{"compound": "antifluorite Rb2S", "space_group": "Fm-3m", "method": "DFT-HSE06", "V/N [Å^3/atom]": 39.3, "measured": "volume = 37.31 Å³/atom (diffraction)"}